DFT results

formula; space group; system; method; remark; top zone-centre optical mode [cm-1]; expt.
PbHgSeTe; P3m1, trigonal; -; DFT (PBE); without LO-TO splitting; 138; -
rock-salt ScN; Fm-3m, cubic; -; RPBE; without LO-TO splitting; 280; ScN (Fm-3m): highest zone-centre phonon = 340.7 cm⁻¹ (film, spectroscopic ellipsometry)
Ca2Zn3O5; R3m; -; rigid-ion Morse (force field); without LO-TO splitting; 708; -
MgZnO₂; Cmmm, orthorhombic; -; rigid-ion Morse (force field); without LO-TO splitting; 702; -
InAl₅P₆; Pmm2, orthorhombic; -; PET-MAD-S 1.6 (machine-learned potential); without LO-TO splitting; 459; -
Y₃AlN₄; R-3m, rhombohedral; constrained to the Sc₃AlN₄ lattice; DFT (PBEsol); without LO-TO splitting; 741; -
Co₃Ni₂Si₁₀; R-3m, rhombohedral; -; PET-OMat-S (machine-learned potential); without LO-TO splitting; 382; -
Ag₂FBr; Pmmn, orthorhombic; -; PET-MAD-S 1.6 (machine-learned potential); without LO-TO splitting; 206; -
Cs2Cd2Br3F3; R-3m; -; SevenNet-0 (machine-learned potential); without LO-TO splitting; 300; -
WS₃; Pm-3m, cubic; -; DFT (PBEsol); without LO-TO splitting; 381; -
Zn₂SSe; P3m1, trigonal; under biaxial strain of +0.5% in the (0001) plane; DFT (r2SCAN); without LO-TO splitting; 300; -
Cs2MoNaF6; Fm-3m; +2.4% biaxial strain in the (111) plane, other dimensions held; PET-OMat-S (machine-learned potential); without LO-TO splitting; 458; -
CdSe; -; isolated sheet; PW91; without LO-TO splitting; 164; -
InGeSbTe4; I-4m2; -; PET-OMAD-S (machine-learned potential); without LO-TO splitting; 127; -
2H-GaP; -; uniaxial strain ∥ [11-20]: -0.5%; DFT (PBEsol); without LO-TO splitting; 367; unstrained GaP (zinc blende, F-43m): highest zone-centre phonon = 367 cm⁻¹ (Raman spectroscopy)
MgCdCl₄; -; isolated sheet, +2% in-plane uniaxial strain perpendicular to the shortest lattice vector; DFT (PBEsol); without LO-TO splitting; 329; -
Cd₃ZnS₄; P-43m, cubic; under biaxial strain of +0.5% in the (001) plane; Stillinger-Weber (force field); without LO-TO splitting; 416; -
GeSi₅; Pmma, orthorhombic; at 4.5 GPa; Tersoff (force field); without LO-TO splitting; 563; -
cristobalite-type GeO₂; P4₁2₁2, tetragonal; -; DFT (PBEsol); without LO-TO splitting; 909; GeO2 (rutile-type, P42/mnm): highest zone-centre phonon = 873 cm⁻¹ (300 K, micro-Raman spectroscopy)
GaAlP₂; P-4m2, tetragonal; +3% uniaxial deformation along [100], cell otherwise fixed; DFT (PBEsol); without LO-TO splitting; 424; -
rock-salt ScS; -; +2% biaxial (001) strain at constant perpendicular cell length; DFT (r2SCAN); without LO-TO splitting; 318; -
YScGe; I4/mmm; -; PET-OMat-S (machine-learned potential); without LO-TO splitting; 241; -
CaCu5-type SrCu₅; -; under biaxial strain of -3% in the (0001) plane; DFT (r2SCAN); without LO-TO splitting; 241; -
Mg₂Al₅; I4/mmm, tetragonal; -; SevenNet-l3i5 (machine-learned potential); without LO-TO splitting; 233; -